1. KInO2 (P63/mmc): DFT-r2SCAN atomic volume 14.5 A^3/atom
2. CuNiZn2Ge (P2/c), 2 + 2 superlattice: MACE-MPA-0 (machine-learned potential) atomic volume 14.6 A^3/atom
3. tetragonal magnesium thioaluminate (I-4): DFT-r2SCAN atomic volume 22.0 A^3/atom; vs lab value: MgAl2S4 (Pnma): volume = 19.10 Å³/atom (diffraction)
4. orthorhombic ZrTaSiGe3 (Pmm2), 1/1 SL: DFT-r2SCAN atomic volume 16.7 A^3/atom
5. tetragonal BaGa3Si (I4mm): DFT-PBEsol atomic volume 21.6 A^3/atom
6. monoclinic CaLaCu2Si2Ge2 (Cm), 2/2 SL: PET-OMat-S (machine-learned potential) atomic volume 19.2 A^3/atom
7. orthorhombic CoAgPtNiAl4 (Pmm2), 2/2 SL: rVV10 atomic volume 13.9 A^3/atom
8. tetragonal dirubidium manganese tetrachloride (I4/mmm): PET-OMat-S (machine-learned potential) (remark: not the ground state) atomic volume 30.5 A^3/atom; vs lab value: volume = 29.40 Å³/atom (diffraction)
9. orthorhombic TiGe (Pnma): DFT-PBEsol atomic volume 15.6 A^3/atom
10. orthorhombic Cu4SnGeS2Te4 (Pmm2), 1/1 SL: PET-OMat-S (machine-learned potential) atomic volume 25.3 A^3/atom
11. chalcopyrite CuBSe2: rSCAN atomic volume 16.9 A^3/atom
12. cubic Sr2FeRuO6 (Fm-3m): DFT-PBEsol (remark: doubtful) atomic volume 11.6 A^3/atom
13. cubic YCd3 (Fm-3m): DFT-PBEsol atomic volume 21.9 A^3/atom; vs lab value: volume = 25.45 Å³/atom (diffraction)
14. 3R-WSe2 (R3m): GFN1-xTB (tight binding) (remark: doubtful: it relaxed to a cell whose proportions differ from the given one's by over 8%) atomic volume 18.7 A^3/atom; vs lab value: WSe2 (P63/mmc): volume = 20.26 Å³/atom (diffraction)
15. Ru2Co2Cu2AlGa (P4mm), 1 + 1 superlattice: DFT-HSE06 (remark: doubtful) atomic volume 12.9 A^3/atom
16. orthorhombic InBAl4P2Sb4 (Pmm2), 1/1 SL: PET-OMat-S (machine-learned potential) atomic volume 25.7 A^3/atom